tetragonal Mo2B (I4/mcm), +1% biaxial strain in the (001) plane by LDA => density of states within about 0.2 eV of the Fermi energy 0.739 states/eV per atom
HfTiSe4 (P-4m2, no. 115) by r2SCAN => average volume per atom 22.6 A^3/atom
SnHfO4 (Cmmm, no. 65) by rSCAN => calculated E_gap 3.10 eV
HfZrTa2O8 (P-4m2, no. 115) by PBE (remark: doubtful) => density of states within about 0.4 eV of the Fermi energy 0.550 states/eV per atom
Pb2HfTiO6 (P2_1/c, no. 14) by PBEsol => reciprocal of the direction-averaged inverse hole effective mass 0.577 mₑ
AlBN2 (R3m, no. 160), biaxial ε_∥ = +2%, (0001) plane by r2SCAN => effective mass of electrons 0.41 mₑ
Sr3HfTi2O9 (P4/mmm), +2.4% uniaxial strain along [001] by PBEsol => average volume per atom 12.7 A^3/atom
Ga4Se3S (P3m1, no. 156) by PBE+D3(BJ) => effective mass of electrons 0.14 mₑ
CrBr3, sheet, +0.5% biaxial strain in its plane by r2SCAN+rVV10 (remark: doubtful) => conduction band minimum below the vacuum level 4.93 eV
TaGaSi (P3_212, no. 153) by PBEsol => average volume per atom 15.2 A^3/atom
TiMo3 (Cmmm, no. 65) by r2SCAN => density of states within about 0.2 eV of the Fermi energy 0.838 states/eV per atom, Fermi-surface average of v_F 4.630 10⁵ m/s
δ-gallium(II) selenide (P6_3mc, no. 186), [11-20] axis strained uniaxially by -0.5% by HSE06@PBE => calculated E_gap 1.74 eV; vs observed: GaSe (P63mc): band gap 2.3 eV (film, 3 layers, 77 K, scanning tunnelling spectroscopy)